Simulation summary

triclinic ZrFeF7 (#2) by r2SCAN+U+rVV10 -> largest atomic moment 4.07 μB, magnetisation 0.00 T, lead of parallel spins over the best other order -1 meV per magnetic atom
rhombohedral BeZnMgS3 (#160) by r2SCAN+rVV10 -> density 2.89 g/cm³, energy above competing phases 103 meV/atom, cohesive energy 3.97 eV/atom
hexagonal niobium monophosphide (#194) by r2SCAN+rVV10 -> density 6.40 g/cm³, cohesive energy 5.91 eV/atom, states at Fermi level 0.633 per eV per atom [experiment: NbP (tetragonal, I41md): density 6.5 g/cm³ (298 K)]
cubic Fe5Y (#216) by r2SCAN -> largest atomic moment 3.12 μB, magnetisation 1.64 T, size of the spin polarisation at Fermi level 83 %, lead of parallel spins over the best other order 112 meV per magnetic atom
monoclinic trihafnium tetranitride (#12), spin-restricted by r2SCAN -> volume 13.1 Å³ per atom [experiment: Hf3N4 (I-43d): volume 10.75 Å³/atom (diffraction)]
monoclinic Al3NiSiN5 (#4) by r2SCAN -> volume 10.3 Å³ per atom
orthorhombic yttrium orthoborate (#62) by derived from r2SCAN and from diffusion Monte Carlo on cohesion (with LDA's fixed nodes) -> cohesive energy per volume by diffusion Monte Carlo 0.600 eV/Å³
hexagonal Ir3Ta (#194), spin-restricted by r2SCAN -> volume 14.8 Å³ per atom [experiment: Ir3Ta (Pm-3m): volume 14.70 Å³/atom (diffraction)]
orthorhombic barium sulphate (#63), (130) face by r2SCAN (remark: perhaps lowered by a distortion) -> surface energy 0.46 J/m²
orthorhombic BaSiBi (#63) by r2SCAN -> energy of formation -0.47 eV per atom
triclinic ScAs3Se6 (#2) by r2SCAN+rVV10 -> density 5.04 g/cm³, energy above competing phases 15 meV/atom, cohesive energy 3.54 eV/atom
orthorhombic Sn2Ga2O3 (#35) by r2SCAN+rVV10 -> volume 16.6 Å³ per atom
orthorhombic manganous ferrite (#63), (110) face by r2SCAN+U -> surface energy 1.29 J/m²
Mg3WO6 (P21/c) by r2SCANh -> volume 10.1 Å³ per atom
orthorhombic MnWB (#63) by r2SCAN -> shear modulus 148 GPa, Young's modulus 354 GPa
RhVO4 (P-1) by r2SCAN -> density 6.07 g/cm³, cohesive energy 5.40 eV/atom, states at Fermi level 0.024 per eV per atom
SrZr2VN5 (P21/c) by r2SCAN+rVV10 -> density 5.17 g/cm³, energy above competing phases -24 meV/atom, cohesive energy 6.39 eV/atom
HfIrSi (Pnma) by revTPSS -> density 14.27 g/cm³, states at Fermi level 0.61 per eV per atom
hexagonal TaTiN3 (#194) by r2SCAN -> energy of formation -1.26 eV per atom
K5Sr4Ta5Tc4O27 (P4/mmm) by r2SCAN -> density 6.62 g/cm³, energy above competing phases 25 meV/atom, cohesive energy 6.09 eV/atom
Ti2AsF (Cmmm) by r2SCAN+U -> largest atomic moment 1.30 μB, magnetisation 0.00 T, size of the spin polarisation at Fermi level 0.00 %, lead of parallel spins over the best other order -28.5 meV per magnetic atom
Th3OsIrGa2 (Imm2) by r2SCAN -> net moment 0.00 μB per atom
hexagonal zirconium(II) fluoride (#194) by HSE06 -> calculated least direct gap 2.99 eV
cubic Rh2CoSe4 (#227) by r2SCAN linear response, Monte Carlo -> Néel temperature by linear response 288 K